Within r2SCAN, Ni4GeSi (space group P-6m2, hexagonal) is found to have an atomic volume of 11.1 Å3/atom.
Within MS2, an isolated sheet of ZrPtS2Se2 (uniaxial Δa/a_0 = +3%, with a the shortest lattice vector) (remark: doubtful) is found to have a valence band maximum below the vacuum level of 6.07 eV.
hexagonal CdTe was studied in PBE0, where its calculated smallest valence-to-conduction band gap at the same k-point equals 2.038 eV. Experimentally, CdTe (P63mc) has a band gap of 1.47 eV (film, UV-Vis absorption).
Within rev-vdW-DF2, an isolated sheet of SnGeSe2 is found to have an a-axis lattice constant of 4.057 Å, a unit cell dimension b of 4.442 Å, an average distance from each atom to its closest neighbor of 2.633 Å and a thickness excluding van der Waals radii of 8.431 Å.
Within SevenNet-l3i5 (machine-learned potential), SnTiO2 (space group P-6, hexagonal) is found to have an E_f of -1.77 eV/atom.
Within SCAN, RbVO2 (space group P4/mmm, tetragonal) is found to have a DOS near E_F (about ±0.2 eV) of 0.740 states/eV per atom, a Fermi velocity averaged over the Fermi surface of 1.894 10⁵ m/s, a spin polarisation in the vicinity of the Fermi level of 100 % and a largest atomic spin magnetic moment of 2.499 μ_B.
Within optB88-vdW, GeSi3C6 (space group Cm, monoclinic) ((010) plane strained biaxially by -2.4%) is found to have a DOS near E_F (about ±0.2 eV) of 0.072 states/eV per atom.
IrAl6 (space group I4/mmm, tetragonal) was studied in PBE, where its DOS near E_F (about ±0.2 eV) equals 0.343 states/eV per atom.
Within PBEsol, CdHgZn3S5 (space group R3m, rhombohedral) ((11-20) plane strained biaxially by -0.75%) is found to have a calculated VBM–CBM gap of 0.69 eV.
Within PBEsol, RuCoSi4 (space group R-3m, rhombohedral) is found to have a DOS near E_F (about ±0.4 eV) of 0.399 states/eV per atom.
rock-salt AlN (at a pressure of 3 GPa) was studied in PW91, where its atomic volume equals 8.4 Å3/atom. Experiment gives AlN (P63mc) at ambient pressure a volume of 10.43 Å³/atom (diffraction).
Within r2SCAN+D3(BJ)-ATM, MgSnO2 (space group P4_2mc, tetragonal) is found to have a calculated VBM–CBM gap of 1.27 eV.
Within MACE-MPA-0 (machine-learned potential), Au3Cu2Ag3 (space group P-4m2, tetragonal) ((001) plane strained biaxially by -3%) is found to have an atomic volume of 16.3 Å3/atom.
TaHfSe4 (space group P-6m2) (on the lattice of TaMoSe4) was studied in LDA (VWN), where its calculated VBM–CBM gap equals 0.00 eV.
MgGdIr4 (space group F-43m, cubic) was studied in PBEsol, where its total magnetic moment per atom equals 1.15 μ_B/atom.
Within r2SCAN, CaHgFeF6 (space group P-31c) is found to have a largest atomic spin magnetic moment of 4.260 μ_B.
L12 Pt3Mn (space group Pm-3m, cubic) (FM ordering) was studied in r2SCAN, where its DOS near E_F (about ±0.4 eV) equals 0.671 states/eV per atom, its spin polarisation in the vicinity of the Fermi level equals 13.46 % and its largest atomic spin magnetic moment equals 4.055 μ_B. Experimentally, Pt3Mn (Cu3Au type, Pm-3m) has an ordered moment of 3.64 μB (for Mn, ordered state).
Within LDA, GeF2 (space group Pnma, orthorhombic) ((010) plane strained biaxially by -1.5%) is found to have a strain energy of 0.964 meV per atom and an average in-plane stress (tensile positive) of -0.765 GPa.
YZr (space group P-6m2, hexagonal) was studied in PBEsol, where its atomic volume equals 26.0 Å3/atom.
Within RPBE, ZrVN2 (space group P-3m1, trigonal) ((0001) plane strained biaxially by -4.5%) is found to have a softest optical mode frequency at q = 0 (negative if unstable) of 181.8 1/cm.
Within LDA, In2Ga3Al3N8 (space group Pm) is found to have an electron band mass of 0.19 m_0.
MnPt2CoB2 (space group Cm) was studied in LDA (remark: doubtful: it includes the strain energy of another functional's geometry), where its E_f equals -0.10 eV/atom.
PdNi3Si4 (space group Pm, monoclinic) was studied in PBE, where its E_f equals -0.49 eV/atom.
LiPbV2F9 (space group C2/c, monoclinic) was studied in PBE+U, where its atomic volume equals 14.0 Å3/atom.